Calculations on α-Bi2Se3 with MS2 yield a longitudinal speed of sound of 2.33 km/s, a transverse speed of sound of 1.38 km/s and a Debye temperature of 134 K. When it is measured, the Debye temperature is 180 K.
With r²SCAN+D4, we obtain for beta-Nb3Br8 a formation energy of -1.13 eV/atom.
Calculations on BeAlSiO4(OH) (P21/c) with HSEsol yield a lattice constant a of 4.602 Å, a lattice constant b of 14.243 Å, a lattice constant c of 4.751 Å and a cell angle β of 100.21 degrees. As measured, it has c = 4.633 Å (euclase, monoclinic, single crystal, 300 K, P21/a setting, single-crystal XRD, on the paper's own axes).
With r2SCAN, we obtain for SnP2S6 (R3, #146) a cohesive energy of 3.43 eV per atom.
With PBE, we obtain for α-Cr2O3 a volume of 9.7 Å³/atom. As measured, it has a volume of 9.66 Å³/atom (diffraction).
Calculations on KInSe2 (C2/c, #15) with PBEsol yield a volume of 31.4 Å³/atom. When KInSe2 (C2/c) is measured, the volume is 31.17 Å³/atom (diffraction).
With r²SCAN+D3, we obtain for InTe (Fm-3m, #225) (remark: without LO-TO splitting) a highest zone-center phonon frequency of 88 cm-1.
Calculations on rock-salt VN (Fm-3m) with RPBE yield an isotropic shear modulus of 144 GPa, an isotropic Young's modulus of 365 GPa, an isotropic Poisson's ratio of 0.270, an elastic constant C11 of 509 GPa, an elastic constant C12 of 142 GPa and an elastic constant C13 of 142 GPa. In experiments on it, the shear modulus is 159 GPa (isotropic average) and the Young's modulus is 357 GPa (NaCl type). In experiments on VN (Fm-3m), the Poisson's ratio is 0.256 (film, VRH average of measured elastic constants) and the C11 is 533 GPa (film, line-focus acoustic microscopy). In experiments on VN (cubic, Fm-3m), the C12 is 121 GPa (epitaxial single-crystal film on MgO(001), 1.2 um thick, SAW velocity directional variation).
With r2SCAN, we obtain for α-Al2O3 (R-3c, #167) a static dielectric constant of 9.9. Experiment gives it a static permittivity of 10 (corundum, microwave ceramic).
With revPBE+D3, we obtain for Y3Sc2Al3O12 (Ia-3d) a formation energy of -3.39 eV/atom.
Calculations on C14 Laves phase TaFe2 with B3LYP yield a volume of 14.3 Å³/atom.
Calculations on KV4O10 (Cmcm, #63) with r²SCAN0 yield a volume of 13.0 Å³/atom. When it is measured, the volume is 13.26 Å³/atom (diffraction).
Calculations on Hf2SnC MAX phase (P63/mmc, #194) with r²SCAN+rVV10 yield a cohesive energy of 7.01 eV per atom.
Calculations on Cs2AgBiCl6 double perovskite with BEEF-vdW yield an isotropic shear modulus of 7.72 GPa, an isotropic Young's modulus of 20.6 GPa, an isotropic Poisson's ratio of 0.334, an elastic constant C11 of 30.2 GPa, an elastic constant C12 of 16.0 GPa and an elastic constant C13 of 16.0 GPa. Experiment gives it a C11 of 42.8 GPa (single crystal, 293 K, Brillouin light scattering) and a C12 of 21.2 GPa (single crystal, 293 K, Brillouin light scattering).
With vdW-DF2, we obtain for CsCdInTe3 (C2/c, #15) a theoretical band gap of 0.81 eV. In the lab, it shows a band gap of 1.78 eV (direct).
Calculations on brucite (Mg(OH)2) with PBEsol yield a volume of 7.9 Å³/atom. Measurements on Mg(OH)2 (P-3m1) find a volume of 8.15 Å³/atom (diffraction).